Calculated properties

compound & symmetry & system & measured & method & remark & result \\
\hline
wurtzite cadmium telluride & P6$_3$mc & uniaxial [0001] strain of +1%, laterally clamped & - & HSE06 & - & lowest Γ-point phonon frequency excluding acoustic modes (imaginary reported as negative) 31.35 cm-1 \\
TiV$_2$CN$_2$ & I4mm & - & - & r²SCAN+SOC & - & D(E) averaged from about 0.2 eV below to about 0.2 eV above E$_F$ 0.522 states/eV per atom \\
La$_2$IrRh & Fm$\bar{3}$m & - & - & r²SCAN+D3(BJ)-ATM & - & D(E) averaged from about 0.2 eV below to about 0.2 eV above E$_F$ 0.505 states/eV per atom \\
InAl$_3$N$_3$Sb & Pm & with the lattice vectors of InAl$_3$N$_3$As & - & HSE06 & - & D(E) averaged from about 0.2 eV below to about 0.2 eV above E$_F$ 0.101 states/eV per atom \\
HfGe & Pnma & - & - & r²SCAN & - & D(E) averaged from about 0.4 eV below to about 0.4 eV above E$_F$ 0.260 states/eV per atom; maximum phonon frequency at Γ (simulation cell) 243.2 cm-1 \\
Co$_{10}$SiGe & Imm2 & - & - & N12 & - & magnetic moment 1.0 μ_B/atom \\
AlB2-type scandium diboride & P6/mmm & - & volume = 10.08 Å³/atom (diffraction) & r²SCAN & - & volume per atom 10 Å^3/atom \\
CaScTiPt$_2$ & I$\bar{4}$m2 & - & - & PET-OMAD-S (machine-learned potential) & - & compression modulus 102 GPa \\
CdMg$_3$ZnS$_2$Te$_3$ & Cm & - & - & PBEsol+D3 & - & volume per atom 28 Å^3/atom \\
Cd$_2$Zn$_5$S$_5$Te$_2$ & R3m & - & - & GGA-PBEsol & - & volume per atom 23 Å^3/atom \\
Ca$_2$MgAsSb & Cmc2$_1$ & pressurized to 6 GPa & - & revM11 & - & calculated band gap 5.7 eV \\
Co$_4$HfV$_3$ & Im$\bar{3}$m & - & - & PET-OMat-S (machine-learned potential) & - & formation enthalpy -0.1 eV/atom \\
NiNbVO$_6$ & P1 & - & - & HSE06 & - & formation enthalpy -2.3 eV/atom \\
Au$_3$VTe$_4$ & P$\bar{4}$3m & - & - & PET-OMAD-S+D3(BJ) (machine-learned potential) & - & aggregate compressional wave velocity V$_P$ 2.115 km s⁻¹; speed of sound (shear waves, polycrystal) 1.119 km s⁻¹; elastic Debye temperature θ$_D$ 124.0 K \\
Li$_2$Ca$_2$PAs & P$\bar{6}$m2 & - & - & HLE16 & - & hole effective mass (harmonic mean over directions) 0.348 mₑ \\
CaAgBi & F$\bar{4}$3m & - & - & PET-OMAD-S (machine-learned potential) & without LO-TO splitting & highest phonon wavenumber at q = 0 (without LO–TO splitting) 170 cm-1 \\